Calculated properties

rhombohedral B₆N₅P (R32) | optB86b-vdW | orientationally averaged effective hole mass (harmonic average): 0.483 m0
trigonal Mo₄S₇Se (P3m1) | r²SCAN | orientationally averaged effective hole mass (harmonic average): 0.899 m0
monoclinic tungsten(VI) oxide (P2₁/c) | GGA-PBE (remark: doubtful) | orientationally averaged effective hole mass (harmonic average): 1.617 m0
In5GaP6 (P3m1), +1.5% uniaxial strain along [0001] | GGA-PBEsol | orientationally averaged effective hole mass (harmonic average): 0.115 m0 | strain energy per atom: 1.928 meV atom⁻¹ | axial stress under uniaxial loading (tensile positive): 1.708 GPa
InGa3N4 (Pc) | GGA-PBE | orientationally averaged effective hole mass (harmonic average): 0.305 m0
Li2Bi2SO3 (Imm2) | PBE+D3(BJ) | orientationally averaged effective hole mass (harmonic average): 0.929 m0
orthorhombic AlB₆N₇ (Fmm2) | r²SCAN+D3(BJ) | orientationally averaged effective hole mass (harmonic average): 1.133 m0
rhombohedral In₂Al₃N₅ (R3m), +1% biaxial strain in the (0001) plane | DFT-LDA | orientationally averaged effective hole mass (harmonic average): 0.536 m0
LiLa2RuO6 (P21/c), -1.5% biaxial strain in the (010) plane | GGA-PBE | orientationally averaged effective hole mass (harmonic average): 2.200 m0 | maximum local spin moment: 1.464 μ_B | strain energy per atom: 3.084 meV atom⁻¹ | avg. in-plane stress (+ = tension): -2.542 GPa; vs observed: unstrained LiLa2RuO6 (P21/c): ordered moment 2.2 μB (for Ru, give or take 0.2, by neutron diffraction)
LaAl2BO6 (R32) | GGA-PBEsol (remark: doubtful) | orientationally averaged effective hole mass (harmonic average): 1.584 m0
LaBiAl2O6 (Fm-3m), on the lattice of LaLuAl2O6 | r²SCAN (remark: doubtful) | orientationally averaged effective hole mass (harmonic average): 1.245 m0
beta-silicon tetrabromide, +1.5% uniaxial strain along [001] | DFT-LDA | orientationally averaged effective hole mass (harmonic average): 2.376 m0
GeSnSe₄, nanosheet, +0.8% biaxial strain in its plane | GGA-PBE | orientationally averaged effective hole mass (harmonic average): 0.387 m0 | strain energy per atom: 1.245 meV atom⁻¹ | mean in-plane stress (σxx + σyy)/2 (negative in compression): 0.630 N/m
tetragonal PbTi₂SnO₆ (P4/mmm), at 3 GPa | r²SCAN | orientationally averaged effective hole mass (harmonic average): 0.420 m0
trigonal AlBN₂ (P3m1), -3% biaxial strain in the (0001) plane | r²SCAN | orientationally averaged effective hole mass (harmonic average): 1.059 m0 | strain energy per atom: 30.81 meV atom⁻¹ | avg. in-plane stress (+ = tension): -21.38 GPa
Ba2BiTaS6 (Fm-3m) | GGA-PBE | orientationally averaged effective hole mass (harmonic average): 0.632 m0
rhombohedral Y₄CdAs₄S (R3m), +1% uniaxial strain along [0001] | GGA-PBE | orientationally averaged effective hole mass (harmonic average): 1.757 m0 | strain energy per atom: 0.365 meV atom⁻¹ | axial stress under uniaxial loading (tensile positive): 0.383 GPa
monoclinic C₃Si₅ (C2/c) | GGA-PBE | orientationally averaged effective hole mass (harmonic average): 0.411 m0
MgBi2SnO6 (R3) | DFT-LDA (remark: doubtful) | orientationally averaged effective hole mass (harmonic average): 2.224 m0
tetragonal Mg₄CBr₄ (I4/mmm) | PBE+D3 | orientationally averaged effective hole mass (harmonic average): 0.404 m0
rhombohedral WMoS₄ (R3m), +1.2% biaxial strain in the (0001) plane | PBE+D3(BJ) | orientationally averaged effective hole mass (harmonic average): 0.603 m0 | strain energy per atom: 4.326 meV atom⁻¹ | avg. in-plane stress (+ = tension): 3.409 GPa
trigonal GaAlN₂ (P3m1) | DFT-LDA | orientationally averaged effective hole mass (harmonic average): 0.641 m0
In4AlPAs4 (Cm) | r²SCAN | orientationally averaged effective hole mass (harmonic average): 0.115 m0
Ga2InP3 (P3m1), -0.75% biaxial strain in the (0001) plane | GGA-PBEsol | orientationally averaged effective hole mass (harmonic average): 0.204 m0
tetragonal LaOI (lanthanum oxyiodide) (P4/nmm) | PBE+D3(BJ) | orientationally averaged effective hole mass (harmonic average): 0.675 m0
tetragonal RbScF₄ (P4/mbm) | DFT-LDA (remark: doubtful) | orientationally averaged effective hole mass (harmonic average): 1.438 m0
tetragonal TlGa₂P₃ (I4̄m2) | WC (remark: doubtful: the gap is so narrow that the bands may be inverted) | orientationally averaged effective hole mass (harmonic average): 0.055 m0
trigonal Sc₂InN₃ (P3̄m1) | MS2 | orientationally averaged effective hole mass (harmonic average): 0.415 m0
tetragonal Ba₂ZrTiO₆ (P4/mmm), +3% uniaxial strain along [110] | revTPSS | orientationally averaged effective hole mass (harmonic average): 1.279 m0 | strain energy per atom: 9.123 meV atom⁻¹ | axial stress under uniaxial loading (tensile positive): 7.290 GPa
tetragonal HfZrSi₂O₈ (I4̄m2), +2.25% shear strain between [110] and [001] | GGA-PBE | orientationally averaged effective hole mass (harmonic average): 2.294 m0 | strain energy per atom: 1.818 meV atom⁻¹ | τ: 2.312 GPa
tetragonal Ta₂O₅ (tantala) (I4/mmm) | GGA-PBE (remark: doubtful) | orientationally averaged effective hole mass (harmonic average): 1.548 m0
α-aluminum oxide, -2.4% biaxial strain in the (0001) plane | GGA-PBEsol | orientationally averaged effective hole mass (harmonic average): 1.181 m0